DFT results

Measurements on NaNbO3 (R-3) find a volume of 12.83 Å³/atom (diffraction). ilmenite-type sodium metaniobate was studied in SevenNet-l3i5 (machine-learned potential), where its volume equals 13 Å³ per atom. N substituting for O (3-fold site) in Rb2Al2As2O7 in Imm2 (7.14% N) was studied in r2SCAN+D3(BJ), where its net spin moment of the cell equals 1 μB and its largest spin moment on one atom equals 0.564 μB. Experiment gives unstrained Co (P63/mmc) an ordered moment of 1.71 μB (powder, for Co). hcp cobalt metal (under -3% of biaxial strain in the (0001) plane) was studied in PBE+rVV10L, where its density of states within about 0.4 eV of the Fermi level equals 1.020 states/eV per atom, its spin polarisation near the Fermi level equals -55.02 % and its largest spin moment on one atom equals 1.589 μB. The (11-20) facet of Ga4InP5 in R3m (3.9 Å film) was studied in MACE-MPA-0 (machine-learned potential), where its surface energy equals 0.6 J/m². Within PBEsol, a Sc(Ta) center in Fe4TaCa in F-43m (1 in 4) is found to have a substitution energy of -0.6 eV. AgLiI2O6 in P3 was studied in PBE, where its volume equals 17 Å³ per atom. Within PBE, the (010) facet of AlIn2N3 in Imm2 (15.2 Å film) is found to have an electron affinity of 4.5 eV. Within LDA, a Vac(In) (q = 0) center in In4Sb3P in P-43m (32-atom cell) (remark: doubtful) is found to have a net spin moment of the cell of 0.002 μB and a largest spin moment on one atom of 0.000 μB. A Bi(Sn) center in SnSi3 in P-4m2 (1 in 8) was studied in rev-vdW-DF2, where its theoretical gap between filled and empty levels equals 0.000 eV. In2Ga3AlSb6 in Pm was studied in SevenNet-0 (machine-learned potential), where its bulk modulus equals 39 GPa. ZnPO3 in R3 was studied in PBE+D3(BJ), where its density equals 3.309 g/cm³, its mean distance to the nearest neighbour equals 1.655 Å, its lattice constant a equals 5.357 Å, its lattice constant c equals 17.49 Å and its mean distance from Zn to its 3 nearest neighbours equals 1.995 Å. A Vac(Sr) (q = 0) center in ZrSrAs2 in R-3m (28-atom cell, from the pure elements) was studied in PBEsol, where its formation energy equals 4.0 eV. An Ir(Zn) (q = 0) center in ZnIrHfCa in F-43m (32-atom cell, from the pure elements) was studied in PET-MAD-S 1.6 (machine-learned potential), where its formation energy equals -1.5 eV. The (010) facet of Sc2LuN3 in Immm (6.9 Å film) was studied in PBE, where its electron affinity equals 3.2 eV. Within r2SCAN, a neutral Al-on-Mg antisite in Mg2GaAl3O8 in R-3m (28-atom cell) is found to have a mean outward shift of the defect site's first shell of neighbours of -0.133 Å and a largest shift of a host atom of 0.178 Å. Within LDA, a Fe(Mo) center in MoWS3Se in P3m1 (1 in 4) is found to have a net spin moment of the cell of 2 μB and a largest spin moment on one atom of 1.687 μB. Within revTPSS, Si3HfO8 in Pmmm is found to have a theoretical band gap of 1.8 eV. A Ge(Si) (q = 0) center (next to 2 Ge and 8 Mo) in Mo8V2Ge3Si3 in C2 (32-atom cell, from the pure elements) was studied in PBE, where its formation energy equals 0.8 eV. Within PBEsol, the (110) facet of rock-salt calcium monotelluride (20.0 Å film) is found to have a mean distance to the nearest neighbour of 3.106 Å, a distance between the film's outermost nuclei of 18.01 Å and a shortest distance between two atoms of 3.022 Å. Within optB88-vdW, Sn2GeSi in R-3m is found to have a density of states within about 0.4 eV of the Fermi level of 0.136 states/eV per atom, a shear modulus (Hill average) of 26.84 GPa, a Young's modulus (Hill average) of 66.93 GPa, an elastic constant C11 of 80.06 GPa, an elastic constant C12 of 28.45 GPa and an elastic constant C13 of 21.83 GPa. Within r2SCAN, the (100) facet of SnGe in Pmna (4.3 Å film, hydrogen-capped) is found to have an ionization energy of 5.1 eV. The (001) facet of MoPt2-type Ni2V (14.8 Å film) was studied in PBEsol, where its density of states within about 0.2 eV of the Fermi level equals 1.046 states/eV per atom. The (110) facet of SrEuO2 in P4/mmm (10.3 Å film) was studied in PBE, where its density of states within about 0.2 eV of the Fermi level equals 0.622 states/eV per atom, its spin polarisation near the Fermi level equals 81.91 % and its largest spin moment on one atom equals 6.576 μB. Within LDA, Al4As3P in P-43m is found to have a longitudinal speed of sound in a polycrystal of 6.271 km/s, a transverse speed of sound in a polycrystal of 3.532 km/s and an elastic Debye temperature of 418.0 K. Measurements on undoped HgAgAsS3 (Cc) find an optical gap of 1.9 eV (at an unstated temperature). Within HSE06+D3(BJ), a Vac(Hg) (q = 0) center in HgAgAsS3 in Cc (36-atom cell) is found to have a theoretical widest gap near the Fermi level of 2.045 eV and a theoretical gap between filled and empty levels of 0.144 eV. Ag2Ru in Fm-3m was studied in PBE, where its volume equals 20 Å³ per atom. A Vac(Si) (q = 0) center (site 4 of 5) in PdPt7GeSi7 in Pm (32-atom cell) was studied in SCAN, where its density of states within about 0.4 eV of the Fermi level equals 0.227 states/eV per atom. Within PBE+D3, BiSb3Se3Te3 in Pm is found to have a theoretical band gap of 0.2 eV. Si2CGe in R3m was studied in PBEsol, where its density of states within about 0.2 eV of the Fermi level equals 0.185 states/eV per atom. Within LDA, Al substituting for Si (site 2 of 2) in HfZrSi2O8 in I-4m2 (1 in 6) (remark: doubtful: it includes the strain energy of another functional's geometry) is found to have a substitution energy of 2.9 eV. A nanosheet of Mo2W2STe7 in Pm (1 layer) was studied in optB88-vdW (remark: doubtful: it includes the strain energy of another functional's geometry), where its formation energy equals -0.1 eV per atom. Within HSE06, the (001) facet of titanium orthosilicate in P21 (4.8 Å film) is found to have a theoretical band gap of 2.2 eV.